First-principles data

Formula	Space group	Case	Theory	Result	lab value
orthorhombic GeO$_{4}$Rh	Cmmm, #65	-	r2SCAN meta-GGA	volume per atom 10 Å³/atom	-
rhombohedral silver thioarsenite	R3c, #161	-	HSE06 hybrid DFT	computed minimum vertical gap between the valence and conduction bands 2.47 eV; computed SOC-corrected band gap 1.89 eV	smallest direct gap = 2.17 eV (optical absorption), optical gap = 2.01 eV (with the transitions taken as indirect, at an unstated temperature, from a Tauc plot)
monoclinic O$_{40}$SeSr$_{16}$W$_{7}$	Pm, #6	-	r2SCANh	formation enthalpy -2.8 eV per atom	-
hexagonal bismuth telluride	P6$_{3}$mc, #186	(0001) slab	r2SCAN+D4	E$_{surf}$ 0.1 J m-2	-